compound	space group	system	functional	result	experiment
SrAu5	P6/mmm, no. 191	-	LDA	lowest zone-centre optic mode frequency (negative when imaginary) 42.24 cm^-1	-
In2Ga3AlN6	P3m1, no. 156	-	PET-MAD-S 1.6 (machine-learned potential)	lowest zone-centre optic mode frequency (negative when imaginary) 56.69 cm^-1	-
alpha-Ti	-	biaxial ε∥ = +1%, (0001) plane	PBE	lowest zone-centre optic mode frequency (negative when imaginary) 135.9 cm^-1	-
ordered AlSb0.75As0.25	Amm2, no. 38	+1.6% biaxial strain in (001), no Poisson relaxation	PET-OMAD-S (machine-learned potential)	lowest zone-centre optic mode frequency (negative when imaginary) 54.78 cm^-1	-
rutile SnO2	P4_2/mnm, no. 136	-	PBE	lowest zone-centre optic mode frequency (negative when imaginary) 110.3 cm^-1	-
GeTi2SnO6	P4/mmm	-	MACE-MPA-0 (machine-learned potential)	lowest zone-centre optic mode frequency (negative when imaginary) -234.2 cm^-1	-
ZrO2	Pbcn	-	PBE	lowest zone-centre optic mode frequency (negative when imaginary) 123.7 cm^-1; ⟨ε∞⟩ 5.082; long-wavelength index of refraction (isotropic average) 2.254	ZrO2 (cubic, Fm-3m): refractive index 2.18 (single crystal, at 589 nm, synthetic gem cubic zirconia); ZrO2 (phase not stated): electronic permittivity 4.8 (from refractive index squared)
normal spinel MgAl2O4	-	biaxial ε∥ = -1.5%, (001) plane	PBEsol	lowest zone-centre optic mode frequency (negative when imaginary) 250.3 cm^-1; ⟨ε∞⟩ 3.074; long-wavelength index of refraction (isotropic average) 1.753; birefringence (ne − no) 0.006	unstrained MgAl2O4 (Fd-3m): electronic permittivity 3 (square of refractive index); unstrained MgAl2O4 (spinel, Fd-3m): refractive index 1.723 (at 589 nm, approximate value)
Al5GaP6	P31m, no. 157	biaxial ε∥ = -0.8%, (0001) plane	PBE	lowest zone-centre optic mode frequency (negative when imaginary) 97.03 cm^-1	-
ZnSn7O8	I4mm, no. 107	-	MACE-MPA-0+D3(BJ) (machine-learned potential)	lowest zone-centre optic mode frequency (negative when imaginary) 24.04 cm^-1	-
Fe4RhCo3	P4/mmm, no. 123	-	PBEsol	lowest zone-centre optic mode frequency (negative when imaginary) 132.4 cm^-1	-
Pt2BeGa	Fm-3m, no. 225	-	PBEsol	lowest zone-centre optic mode frequency (negative when imaginary) 96.24 cm^-1	-
NbC	P6_3/mmc, no. 194	-	PET-OMAD-S (machine-learned potential)	lowest zone-centre optic mode frequency (negative when imaginary) 144.2 cm^-1	-
cristobalite-like BPO4	-	biaxial ε∥ = +0.8%, (001) plane	PBEsol	lowest zone-centre optic mode frequency (negative when imaginary) 218.4 cm^-1; ⟨ε∞⟩ 2.619; long-wavelength index of refraction (isotropic average) 1.618; birefringence (ne − no) 0.003	unstrained BPO4 (I-4): size of the birefringence 0.0052 (at 1014 nm); unstrained BPO4 (high-cristobalite type, I-4): refractive index 1.597 (at 589 nm, mean index); unstrained BPO4 (tetragonal I-4): electronic permittivity 2.7 (single crystal, in the basal plane, 300 K, FTIR reflectivity)
ordered W0.5Mo0.5S1.5Se0.5	P3m1, no. 156	-	PBE+D3(BJ)	lowest zone-centre optic mode frequency (negative when imaginary) 31.58 cm^-1	-
PbCdCl4	P2/m, no. 10	-	rev-vdW-DF2	lowest zone-centre optic mode frequency (negative when imaginary) 34.55 cm^-1	-
Sr2TiNbO6	P4/mmm	-	SevenNet-0 (machine-learned potential)	lowest zone-centre optic mode frequency (negative when imaginary) 77.73 cm^-1	-
ordered Na0.5Li0.5TaO3	Fm-3m, no. 225	-	PBEsol	lowest zone-centre optic mode frequency (negative when imaginary) -201.5 cm^-1; ⟨ε∞⟩ 5.281; long-wavelength index of refraction (isotropic average) 2.298; birefringence (ne − no) 0.000	-
ZnTe	-	uniaxially strained by -4.5% along [110]	PBE	lowest zone-centre optic mode frequency (negative when imaginary) 170.1 cm^-1	-
ZrSiS	P4/nmm, no. 129	biaxial ε∥ = +0.8%, (110) plane	PET-MAD-S 1.6 (machine-learned potential)	lowest zone-centre optic mode frequency (negative when imaginary) 130.5 cm^-1	-
In2AlN2P	Pm	-	PET-OMat-S (machine-learned potential)	lowest zone-centre optic mode frequency (negative when imaginary) 49.14 cm^-1	-
SnSi2Ge3	Imm2, no. 44	uniaxially strained by -0.5% along [001]	PBEsol	lowest zone-centre optic mode frequency (negative when imaginary) 61.40 cm^-1	-
ordered Ga0.5Al0.5Sb	Pmn2_1, no. 31	-	PBE	lowest zone-centre optic mode frequency (negative when imaginary) 52.39 cm^-1	-
chalcopyrite-type ZnSnSb2	-	-	MACE-MPA-0 (machine-learned potential)	lowest zone-centre optic mode frequency (negative when imaginary) 42.09 cm^-1	-